r²SCAN gives Sc₂RuBi (space group P4/mmm) an a-axis lattice constant of 3.264 angstrom, a lattice parameter c of 7.956 angstrom, a calculated density of 7.837 g/cm³, an average nearest-neighbor distance of 2.894 angstrom and a shortest interatomic distance of 2.771 angstrom.

r²SCAN predicts that ordered InP₀.₂₅Sb₀.₇₅ (space group Cm) has an a-axis lattice constant of 7.833 angstrom, a lattice parameter b of 4.525 angstrom, a lattice parameter c of 15.03 angstrom, a calculated density of 5.417 g/cm³, an average nearest-neighbor distance of 2.729 angstrom and a mean In–neighbor distance (4 nearest neighbors) of 2.774 angstrom.

r²SCAN gives arsenic replacing cobalt in hexagonal Co₃N (substituted fraction x = 1/18) (remark: doubtful) an a-axis lattice constant of 4.695 angstrom, a lattice parameter c of 4.160 angstrom, an average bond length at the dopant site (2 nearest neighbors) of 2.220 angstrom and a volume change per atom of 5.066 %.

r²SCAN gives sulfur replacing tellurium (site 3 of 3) in Ag₂SnTe₃ (space group Cc) (substituted fraction x = 1/18) an a-axis lattice constant of 7.779 angstrom, a lattice parameter b of 13.69 angstrom, a lattice parameter c of 7.836 angstrom, an average bond length at the dopant site (4 nearest neighbors) of 2.518 angstrom and a volume change per atom of -1.726 %.

r²SCAN predicts that Sc₃AgIn₂ (space group P4/mmm) has an a-axis lattice constant of 3.402 angstrom, a lattice parameter c of 11.19 angstrom, a calculated density of 6.054 g/cm³, an average nearest-neighbor distance of 3.018 angstrom and a shortest interatomic distance of 2.942 angstrom.

HSE06 gives S substituting for O in FrHO (space group Cmc21) (8.33% S) an a-axis lattice constant of 4.577 angstrom, a lattice parameter b of 12.07 angstrom, a lattice parameter c of 4.740 angstrom, an average distance from the impurity site to its closest neighbour of 2.189 angstrom and a volume change per atom of 3.858 %.

PBEsol predicts that alpha-FeSi₂ has an a-axis lattice constant of 2.677 angstrom and a lattice parameter c of 5.106 angstrom. Measurements on it find a = 2.69, c = 5.134 Å (tetragonal).

r²SCAN gives Ge₅Si (space group P2/m) an a-axis lattice constant of 6.889 angstrom, a lattice parameter b of 3.979 angstrom and a lattice parameter c of 9.754 angstrom.

r²SCAN gives aluminum replacing tin in TiRuIrSn (space group I-4m2) (substituted fraction x = 1/8) an a-axis lattice constant of 4.240 angstrom, a lattice parameter c of 6.849 angstrom, an average bond length at the dopant site (12 nearest neighbors) of 2.760 angstrom and a volume change per atom of -1.174 %.

r²SCAN+rVV10 gives LiTlZnSe₂ (space group P3m1) an a-axis lattice constant of 4.138 angstrom and a lattice parameter c of 7.908 angstrom.

r²SCAN predicts that nitrogen replacing oxygen in NiTeO₂ (space group R-3m) (substituted fraction x = 1/16) has an a-axis lattice constant of 3.132 angstrom, a lattice parameter c of 18.53 angstrom, an average bond length at the dopant site (4 nearest neighbors) of 2.023 angstrom and a volume change per atom of -0.628 %.

r²SCAN gives bismuth replacing molybdenum (next to 6 Se) in a sheet of NbMo₂Se₄Te₂ (substituted fraction x = 1/6) an a-axis lattice constant of 3.547 angstrom, a lattice parameter b of 18.06 angstrom, a vertical height h between the lowest and highest atoms of 3.909 angstrom, an average bond length at the dopant site (6 nearest neighbors) of 2.822 angstrom and a ΔA_atom/A_atom of 6.263 %.

r²SCAN gives copper replacing silver in SrMg₉Ag₂ (space group P6/mmm) (substituted fraction x = 1/12) an a-axis lattice constant of 9.630 angstrom, a lattice parameter c of 3.525 angstrom, an average bond length at the dopant site (9 nearest neighbors) of 2.762 angstrom and a volume change per atom of -0.250 %.

r²SCAN gives Sn substituting for In in Mg2CuInSe4 (space group Cm) (1 in 6) an a-axis lattice constant of 15.28 angstrom, a lattice parameter b of 4.197 angstrom, a lattice parameter c of 7.243 angstrom, an average bond length at the dopant site (4 nearest neighbors) of 2.735 angstrom and a volume change per atom of 0.551 %.

r²SCAN+D3(BJ) gives SnAsSe3 (space group R3m) an a-axis lattice constant of 3.856 angstrom, a lattice parameter c of 28.34 angstrom, a calculated density of 5.878 g/cm³, an average nearest-neighbor distance of 2.704 angstrom and a mean spacing of neighbouring layers of 9.447 angstrom.

r²SCAN predicts that iridium replacing tellurium in α-TeO₂ (space group P4₁2₁2) (x_Ir = 12.5%) has an a-axis lattice constant of 4.895 angstrom, a lattice parameter c of 7.170 angstrom, an average bond length at the dopant site (4 nearest neighbors) of 1.985 angstrom and a volume change per atom of -4.994 %.

PBEsol gives a (010)-oriented film of AgInTiS₃ (film thickness ~8 Å, plane indexed on the ordered lattice) an a-axis lattice constant of 3.444 angstrom, a lattice parameter b of 9.592 angstrom, an average nearest-neighbor distance of 2.415 angstrom and a vertical height h between the lowest and highest atoms of 5.290 angstrom.

r²SCAN gives TiRh (space group P4/mmm) an a-axis lattice constant of 2.948 angstrom, a lattice parameter c of 3.400 angstrom, a calculated density of 8.474 g/cm³, an average nearest-neighbor distance of 2.690 angstrom and a mean Ti–neighbor distance (12 nearest neighbors) of 2.776 angstrom. As measured, it has a = 2.951, c = 3.354 Å (diffraction). As measured, TiRh (phase not stated) has a density of 8.31 g/cm³.

r²SCAN gives oxygen replacing boron in Ta₃B₂ (space group P4/mbm) (substituted fraction x = 1/12) an a-axis lattice constant of 6.212 angstrom, a lattice parameter c of 3.294 angstrom, an average distance from the impurity site to its closest neighbour of 2.084 angstrom and a volume change per atom of 0.884 %.

PBEsol predicts that CrFe₅Al₄ (space group P4/mmm) has an a-axis lattice constant of 2.811 angstrom and a lattice parameter c of 14.26 angstrom.

PBEsol gives ZnGePAs (space group Cc) an a-axis lattice constant of 7.842 angstrom, a lattice parameter b of 7.843 angstrom, a lattice parameter c of 6.715 angstrom, a calculated density of 4.812 g/cm³, an average nearest-neighbor distance of 2.366 angstrom and a conventional unit cell angle β of 125.4 degrees.

r²SCAN+D3(BJ) predicts that Hf4PtSe6Te4 (space group P3m1) has an a-axis lattice constant of 3.836 angstrom and a lattice parameter c of 31.48 angstrom.

r²SCAN gives tin replacing germanium in LaZrGe (space group I4/mmm) (substituted fraction x = 1/10) an a-axis lattice constant of 4.305 angstrom, a lattice parameter c of 16.74 angstrom, an average bond length at the dopant site (9 nearest neighbors) of 3.194 angstrom and a volume change per atom of 1.446 %.

r²SCAN predicts that Si substituting for Ga in Sc2ZnGa (space group P4/mmm) (1 in 8) has an a-axis lattice constant of 4.695 angstrom, a lattice parameter c of 3.340 angstrom, an average bond length at the dopant site (8 nearest neighbors) of 2.848 angstrom and a volume change per atom of -0.447 %.

r²SCAN gives lead replacing niobium in B1 NbC (substituted fraction x = 1/16) an a-axis lattice constant of 4.522 angstrom, an average bond length at the dopant site (6 nearest neighbors) of 2.355 angstrom and a volume change per atom of 2.741 %.

HSE06 gives Cr substituting for Sc in 2H-ScCuO2 (space group P63/mmc) (25% Cr) an a-axis lattice constant of 3.168 angstrom, a lattice parameter c of 11.35 angstrom, an average bond length at the dopant site (6 nearest neighbors) of 2.045 angstrom and a volume change per atom of -3.526 %.

r²SCAN predicts that Mn substituting for Ag in AgCuFe2O4 (space group P-6m2) (1 in 4) has an a-axis lattice constant of 3.032 angstrom, a lattice parameter c of 11.88 angstrom, an average bond length at the dopant site (2 nearest neighbors) of 1.919 angstrom and a volume change per atom of -0.503 %.

PBEsol predicts that aluminum replacing nickel (site 6 of 8) in MnFe₃Co₄Ni₈ (space group Pmm2) (x_Al = 12.5%) has an a-axis lattice constant of 3.456 angstrom, a lattice parameter b of 3.564 angstrom, a lattice parameter c of 14.03 angstrom, an average bond length at the dopant site (12 nearest neighbors) of 2.517 angstrom and a volume change per atom of 1.427 %.

r²SCAN predicts that oxygen replacing nitrogen (6-fold site) in Mg₃BN₃ (space group P4/mmm) (substituted fraction x = 1/24) has an a-axis lattice constant of 3.100 angstrom, a lattice parameter c of 7.732 angstrom, an average bond length at the dopant site (6 nearest neighbors) of 2.180 angstrom and a volume change per atom of -0.438 %.

r²SCAN+D3(BJ) gives rhodium replacing bismuth (site 2 of 2) in SrBi₂O₄ (space group C2/m) (substituted fraction x = 1/8) an a-axis lattice constant of 18.95 angstrom, a lattice parameter b of 4.272 angstrom, a lattice parameter c of 5.969 angstrom, an average bond length at the dopant site (4 nearest neighbors) of 1.970 angstrom and a volume change per atom of -3.874 %.

r²SCAN predicts that Sc₂In₂AlN₅ (space group R-3m) has an a-axis lattice constant of 3.178 angstrom and a lattice parameter c of 38.60 angstrom.

PBEsol gives InGaAlN₃ (space group Imm2) an a-axis lattice constant of 3.257 angstrom, a lattice parameter b of 3.259 angstrom, a lattice parameter c of 13.91 angstrom, a calculated density of 5.705 g/cm³, an average nearest-neighbor distance of 1.964 angstrom and a mean In–neighbor distance (4 nearest neighbors) of 2.132 angstrom.